beta-Mg2Si: theory against experiment

Static dielectric constant
- experiment: 18.8
- calculated, PBE: 23.5
- calculated, PBE0: 19.7
- calculated, HSE06+D3: 18.6
- calculated, LDA: 22.8
- calculated, r²SCAN+rVV10: 19.5
- calculated, revPBE+D3: 20.3
- calculated, BLYP: 25.7
- calculated, r²SCANh: 19
- calculated, PBE+D3: 21.7
- calculated, HSE06: 20.4
- calculated, r²SCAN0: 18.4
- calculated, r²SCAN: 19.7
- calculated, r²SCAN+D4: 19.4
- calculated, PBEsol: 23

TO phonon
- experiment: 271 cm⁻¹ (300 K, dispersive Fourier reflection spectroscopy)
- experiment: 278 cm⁻¹ (infrared absorption maximum)
- experiment: 267 cm⁻¹ (fluorite, infrared-active F1u mode)
- calculated, rVV10: 266 cm⁻¹
- calculated, AM05: 281 cm⁻¹
- calculated, HSE06+D3: 308 cm⁻¹
- calculated, LDA: 287 cm⁻¹
- calculated, BEEF-vdW: 275 cm⁻¹
- calculated, vdW-DF-cx: 277 cm⁻¹
- calculated, BLYP: 250 cm⁻¹
- calculated, PBE: 272 cm⁻¹
- calculated, HSE06: 282 cm⁻¹
- calculated, r²SCAN+D4: 289 cm⁻¹
- calculated, PBEsol: 280 cm⁻¹
- calculated, r²SCAN: 284 cm⁻¹
- calculated, r²SCAN+D3: 294 cm⁻¹
- calculated, PBE0: 283 cm⁻¹

Direct gap
- experiment: 2.17 eV (smallest direct gap, roughly, at 77 K, by reflectivity)
- calculated, QSGW with the vertex: 2.46 eV
- calculated, GW (G₀W₀@PBE): 2.44 eV
- calculated, r²SCAN: 2.49 eV
- calculated, mBJ: 2.36 eV
- calculated, GW (G₀W₀@PBEsol): 2.40 eV
- calculated, WC: 1.93 eV
- calculated, PBEsol: 1.87 eV
- calculated, evGW0 from r²SCAN: 2.70 eV
- calculated, HSE12: 2.79 eV
- calculated, PBE0: 3.21 eV
- calculated, evGW0, on the r²SCAN structure: 2.70 eV
- calculated, PBE0@PBE: 3.15 eV
- calculated, QSGW with the vertex, on the r²SCAN structure: 2.47 eV
- calculated, LDA: 1.81 eV

Debye temperature
- experiment: 398 K
- experiment: 450 K
- calculated, revPBE+D3: 596 K
- calculated, LDA: 582.1 K
- calculated, SevenNet-l3i5 (machine-learned potential): 425.6 K
- calculated, PET-OMat-S (machine-learned potential): 569.5 K
- calculated, LAK: 620 K
- calculated, SCAN: 603 K
- calculated, HSE06: 591 K
- calculated, PBEsol: 569.3 K
- calculated, PBE0: 595 K
- calculated, BLYP+D3(BJ): 611.4 K
- calculated, SevenNet-0 (machine-learned potential): 397.8 K
- calculated, PET-MAD-S 1.6 (machine-learned potential): 588.1 K
- calculated, r²SCAN: 598.6 K
- calculated, AM05: 571.7 K